According to DFT (LDA), the (101̄1) surface plane of hexagonal-diamond Ge (P6₃/mmc) (14.0 Å film, hydrogen-capped) has an ionization potential of 3.96 eV. According to PW91, the (100) surface plane of rutile SnO₂ (4.8 Å film) has an ionization potential of 8.10 eV. In experiments on SnO2 (rutile, P42/mnm), the ionisation energy is 8.5 eV.